How well do first-principles methods describe AlNS2Cl4 (Pnma)?

Volume. Calculations give 25.47 Å³/atom with r²SCAN+rVV10. In the lab it is 27.51 Å³/atom (diffraction).